Calculated properties

According to r2SCAN+rVV10, tetragonal ThSn2N (space group P4/nmm) has a bulk modulus of 79 GPa.

According to r2SCAN, monoclinic Cu2B2Se3S (space group C2) has a bulk modulus of 103 GPa.

According to r2SCAN, cubic Cu2Si (space group Fm-3m) has a bulk modulus of 130 GPa.

At the r2SCAN+U level, orthorhombic calcium manganite (space group Cmcm) shows a bulk modulus of 173 GPa. Experimentally, CaMnO3 (orthorhombic perovskite, Pnma) has a bulk modulus of 154.4 GPa (powder, energy-dispersive XRD under pressure).

According to r2SCAN+rVV10, CoNiGa2 (space group Fm-3m) has a bulk modulus of 179 GPa.

According to r2SCAN, tetragonal HfTaAl6 (space group P4/mmm) has a bulk modulus of 128 GPa.

At the r2SCAN level, beta-Ta (space group P42/mnm) shows a bulk modulus of 205 GPa. Experiment gives Ta (Im-3m) a bulk modulus of 200 GPa.

At the r2SCAN level, Ni2Be3Ge (space group P-3m1) shows a bulk modulus of 169 GPa.

At the r2SCAN level, hexagonal GaAlP2 (space group P63mc) shows a bulk modulus of 89 GPa.

At the r2SCAN level, rhombohedral Ba4CaTiNb2O12 (space group R-3m) shows a bulk modulus of 137 GPa.

At the r2SCAN level, Zn3BeS4 (space group P63mc) shows a bulk modulus of 82 GPa.

According to r2SCAN+U, orthorhombic copper(I) sulfate (space group Fddd) has a bulk modulus of 64 GPa.

According to r2SCAN, orthorhombic Sc2SbSe (space group Pmmn) has a bulk modulus of 75 GPa.

At the r2SCAN+U level, Ag2Ni3Mn3FePt(AsO4)2(PO4)4 (space group P1) shows a bulk modulus of 122 GPa.

At the r2SCAN level, tetragonal Li2BaGeS4 (space group I-42m) shows a bulk modulus of 43 GPa.

According to r2SCAN+U+rVV10, orthorhombic BaNiO2 (space group Cmcm) has a bulk modulus of 90 GPa.